* Bi2CrNiO6 (bismuth chromium nickel oxide) (#15): PBE+U lattice constant a 9.675 Å, lattice constant b 5.507 Å, lattice constant c 9.764 Å, β of the conventional cell 109.0 °
* NbW3S8 (niobium tungsten sulfide) (#44): r2SCAN+D3(BJ) lattice constant a 3.210 Å, lattice constant b 24.46 Å, lattice constant c 5.567 Å, density 6.843 g/cm³, mean distance to the nearest neighbour 2.411 Å, shortest distance from S to its first shell of neighbours 2.399 Å
* As2Se3 (#12), +3% equibiaxial strain in (100): PBE+D3(BJ) lattice constant a 13.05 Å, lattice constant b 3.861 Å, lattice constant c 9.556 Å, density 5.380 g/cm³, mean distance to the nearest neighbour 2.540 Å, shortest distance from Se to its first shell of neighbours 2.455 Å; vs measured: As2Se3 (C2/m): a = 13.37, b = 3.73, c = 9.31 Å (powder, diffraction, on the paper's own axes); unstrained As2Se3 (amorphous, glass): density 4.69 g/cm³
* ordered Sn0.5Si0.5O2 (#4), uniaxial strain ε = +1.5% along [001]: GGA-PBEsol lattice constant a 5.257 Å, lattice constant b 8.859 Å, lattice constant c 5.373 Å, density 3.211 g/cm³, mean distance to the nearest neighbour 1.677 Å, shortest distance from O to its first shell of neighbours 1.614 Å
* In2SbAs (P-4m2), at 6 GPa: GGA-PBE lattice constant a 4.377 Å, lattice constant c 6.174 Å, density 5.985 g/cm³, mean distance to the nearest neighbour 2.648 Å, shortest distance from Sb to its first shell of neighbours 2.742 Å, longest distance from Sb to its first shell of neighbours 2.742 Å
* InGaAl4N6 (indium gallium aluminum nitride) (#8), -2% equibiaxial strain in (010): GGA-PBE lattice constant a 11.60 Å, lattice constant b 3.251 Å, lattice constant c 7.461 Å, density 4.596 g/cm³, mean distance to the nearest neighbour 1.906 Å, shortest distance from In to its first shell of neighbours 2.080 Å
* ordered Ba0.5Sr0.5Zr0.5Ti0.5O3 (#25), +3% equibiaxial strain in (001): r²SCAN lattice constant a 4.201 Å, lattice constant b 16.59 Å, lattice constant c 4.064 Å, density 5.395 g/cm³, mean distance to the nearest neighbour 2.134 Å, longest distance from O to its first shell of neighbours 2.221 Å
* Al2S3 (R-3c): GGA-PBE lattice constant a 6.073 Å, lattice constant c 16.45 Å, density 2.846 g/cm³, mean distance to the nearest neighbour 2.391 Å, shortest distance from Al to its first shell of neighbours 2.391 Å, longest distance from Al to its first shell of neighbours 2.467 Å; vs measured: density 2.36 g/cm³ (γ)
* cubic double perovskite Ba2FeMoO6: GGA-PBEsol lattice constant a 8.043 Å, density 6.669 g/cm³, mean distance to the nearest neighbour 2.138 Å, shortest distance from Ba to its first shell of neighbours 2.844 Å, longest distance from Ba to its first shell of neighbours 2.844 Å; vs measured: a = 8.075 Å (298 K)
* ordered Si0.5Sn0.5 (#8), +1% equibiaxial strain in (001): GGA-PBEsol lattice constant a 14.13 Å, lattice constant b 4.257 Å, lattice constant c 7.311 Å, density 4.509 g/cm³, mean distance to the nearest neighbour 2.520 Å, shortest distance from Sn to its first shell of neighbours 2.589 Å
* Sb2STe2 (#160): PBE+D3(BJ) lattice constant a 4.144 Å, lattice constant c 28.68 Å, density 6.198 g/cm³, mean distance to the nearest neighbour 2.899 Å
* ZnBi intermetallic (#61): GGA-PBEsol lattice constant a 6.378 Å, lattice constant b 7.946 Å, lattice constant c 8.294 Å, density 8.670 g/cm³, mean distance to the nearest neighbour 2.686 Å
* WHfSi2O8 (#44), +1% equibiaxial strain in (001): r²SCAN lattice constant a 6.286 Å, lattice constant b 6.306 Å, lattice constant c 6.001 Å, density 7.630 g/cm³, mean distance to the nearest neighbour 1.802 Å, shortest distance from Hf to its first shell of neighbours 2.000 Å
* TlGeI3 (#63): r²SCAN lattice constant a 4.401 Å, lattice constant b 14.82 Å, lattice constant c 11.43 Å, density 5.863 g/cm³, mean distance to the nearest neighbour 3.105 Å
* HfTaMoC3 (hafnium tantalum molybdenum carbide) (#164), under 20 GPa pressure: r²SCAN lattice constant a 3.117 Å, lattice constant c 15.19 Å, density 12.76 g/cm³, mean distance to the nearest neighbour 2.183 Å, shortest distance from C to its first shell of neighbours 2.140 Å, longest distance from C to its first shell of neighbours 2.262 Å
* TaSnS4 (tantalum tin sulfide), two-dimensional (2D) nanosheet: GGA-PBEsol lattice constant a 3.504 Å, lattice constant b 6.431 Å, mean distance to the nearest neighbour 2.477 Å, height between the outermost atoms 2.876 Å, shortest distance from Ta to its first shell of neighbours 2.445 Å, longest distance from Ta to its first shell of neighbours 2.473 Å